First-principles data

IrNiGeSi (space group #31)
functional: PET-OMat-S (machine-learned potential)
remark: without LO-TO splitting
highest Γ-point phonon frequency: 363 cm-1

titanium dioxide (anatase), under uniaxial strain of -2.25% in the [001] direction
functional: PET-OMat-S (machine-learned potential)
remark: without LO-TO splitting
highest Γ-point phonon frequency: 596 cm-1
measured: unstrained TiO2 (anatase, I41/amd): highest zone-centre phonon = 639 cm⁻¹ (powder, Raman)

ordered Cd₀.₅Hg₀.₅Br₂ (space group #12)
functional: LDA
remark: without LO-TO splitting
highest Γ-point phonon frequency: 167 cm-1

In₂GaSb₃ (space group #44), under uniaxial strain of +1.2% in the [100] direction
functional: PET-OMat-S (machine-learned potential)
remark: without LO-TO splitting
highest Γ-point phonon frequency: 191 cm-1

gamma′-Fe₄C
functional: GGA-PBE
remark: without LO-TO splitting
highest Γ-point phonon frequency: 662 cm-1

IrCo₃ (space group #221), fixed TaCo₃ cell
functional: PET-OMat-S (machine-learned potential)
remark: without LO-TO splitting
highest Γ-point phonon frequency: 196 cm-1

rhombohedral germanium telluride, (112̄0)-plane biaxial strain: -1.5%
functional: GGA-PBEsol
remark: without LO-TO splitting
highest Γ-point phonon frequency: 117 cm-1
measured: unstrained GeTe (rhombohedral, R3m): highest zone-centre phonon = 123 cm⁻¹ (A1 mode, Raman)

HfCrN₂ (space group #187)
functional: PET-OMat-S (machine-learned potential)
remark: without LO-TO splitting
highest Γ-point phonon frequency: 613 cm-1

ZnN₂H₄Se (space group #4)
functional: GGA-PBEsol
remark: without LO-TO splitting
highest Γ-point phonon frequency: 3313 cm-1

RuSe2 (space group Pnnm)
functional: GGA-PBEsol
remark: without LO-TO splitting
highest Γ-point phonon frequency: 289 cm-1

beta-AuMn
functional: GGA-PBE
remark: not the ground state; without LO-TO splitting
highest Γ-point phonon frequency: 162 cm-1

beryllium (Be) (space group #194)
functional: vdW-DF
remark: doubtful; without LO-TO splitting
highest Γ-point phonon frequency: 766 cm-1

wurtzite indium arsenide, +2% strain along [11̄00], no Poisson relaxation
functional: GGA-PBE
remark: without LO-TO splitting
highest Γ-point phonon frequency: 195 cm-1
measured: InAs (P63mc): highest zone-centre phonon = 217.2 cm⁻¹ (nanostructure, 78 K, Raman scattering)

CuZn₃O₄ (space group #44)
functional: SevenNet-0 (machine-learned potential)
remark: doubtful: it relaxed to a cell whose proportions differ from the given one's by over 8%; without LO-TO splitting
highest Γ-point phonon frequency: 507 cm-1

ZrPCl (space group #156)
functional: PET-OMat-S+D3(BJ) (machine-learned potential)
remark: without LO-TO splitting
highest Γ-point phonon frequency: 353 cm-1

ThCo₂ (space group #227)
functional: SevenNet-0 (machine-learned potential)
remark: without LO-TO splitting
highest Γ-point phonon frequency: 191 cm-1